monoclinic Co2PdPbO4 [#10] by GGA-PBEsol (remark: doubtful) => density of states within about 0.2 eV of the Fermi level 0.309 states/eV per atom
tetragonal GaCaN [#129] by DFT-LDA => computed band gap 0.00 eV
ScInS3, two-dimensional crystal by DFT-LDA => ionization potential 6.56 eV
orthorhombic ZrHfCr2N4 [#65] by GGA-PBE => density of states within about 0.2 eV of the Fermi level 0.360 states/eV per atom, spin polarisation near the Fermi level 22.27 %, largest spin moment on one atom 2.765 μB
Nb2CuAl [Pmmm] by SCAN => computed band gap 0.00 eV
hexagonal NbNaO2 [#194] by PET-OMat-S (machine-learned potential) => volume 11.5 Å³/atom [measured: volume 11.01 Å³/atom (diffraction)]
beta-quartz GeO2 [P6222] by PET-MAD-S 1.6 (machine-learned potential) => volume 16.4 Å³/atom [measured: GeO2 (P42/mnm): volume 9.26 Å³/atom (diffraction)]
Cs3ZnBr5 [I4/mcm], -4.5% biaxial strain in the (001) plane by PET-OMAD-S (machine-learned potential) => volume 36.1 Å³/atom
GaSe, sheet by GGA-PBEsol => ionization potential 5.88 eV
orthorhombic Ga2S3 (digallium trisulfide) [#44] by DFT-LDA => lattice constant a 3.613 Å, lattice constant b 10.87 Å, lattice constant c 5.186 Å, density 3.842 g/cm³, mean distance to the nearest neighbour 2.232 Å, shortest distance from S to its first shell of neighbours 2.192 Å [measured: Ga2S3 (α): density 3.65 g/cm³]
HfCo2 [Fd-3m] by AM05 (remark: doubtful) => magnetic moment 0.00 μB/atom
monoclinic V3MoS8 [#12] by r2SCAN meta-GGA => mean distance from the S site to its 3 nearest neighbours 2.348 Å
Mg2OsH6 [Fm-3m], +1% biaxial strain in the (111) plane by GGA-PBEsol (remark: without LO-TO splitting) => highest zone-center phonon 2087 cm-1
ordered AlSe0.5S0.5, two-dimensional crystal, +6% biaxial strain in its plane by HSE06 hybrid DFT => computed band gap 2.46 eV
orthorhombic CoTiSi [#62], -1.5% uniaxial strain along [010] by GGA-PBE => lattice constant a 6.145 Å, lattice constant b 3.657 Å, lattice constant c 6.943 Å, density 5.742 g/cm³, mean distance to the nearest neighbour 2.387 Å, shortest distance from Si to its first shell of neighbours 2.278 Å [measured: CoTiSi (Pnma): a = 6.1 Å (powder, Guinier X-ray diffraction, on the paper's own axes)]
TaRuIrCo [Pmmm], at 7.5 GPa by WC => density of states within about 0.2 eV of the Fermi level 0.834 states/eV per atom, mean Fermi velocity 3.986 10⁵ m/s
orthorhombic ordered W0.75Mo0.25S2 [#44], -3% biaxial strain in the (010) plane by DFT-LDA => computed smallest direct gap 1.292 eV [measured: W0.75Mo0.25S2 (alloy, P63/mmc): optical gap 1.9 eV (1 layer, reflectance contrast at room temperature)]
YCrGe3 [P63/mmc] by GGA-PBEsol => magnetic moment 0.26 μB/atom
rhombohedral BaB2ZrO6 [#148], +2% biaxial strain in the (0001) plane, other dimensions held by GGA-PBEsol (remark: doubtful) => hole mass (harmonic mean over directions) 2.393 m_e
rhombohedral GaIn3Se2S2 [#160], +1.6% biaxial strain in the (0001) plane by r2SCAN+D3(BJ) => volume 27.1 Å³/atom
trigonal GaIn2P3 [#156], +2% biaxial strain in the (0001) plane by GGA-PBE => volume 25.3 Å³/atom
bcc metallic silver by PET-MAD-S 1.6 (machine-learned potential) => energy relative to the P63/mmc structure 32.91 meV/atom
tetragonal Sn3MgO4 [#99] by rVV10 (remark: without LO-TO splitting) => highest zone-center phonon 594 cm-1
14H-carborundum, +3% biaxial strain in the (10-10) plane by MACE-MPA-0 (machine-learned potential) => energy relative to the unstrained cell 28.90 meV/atom, mean in-plane stress, positive in tension 14.02 GPa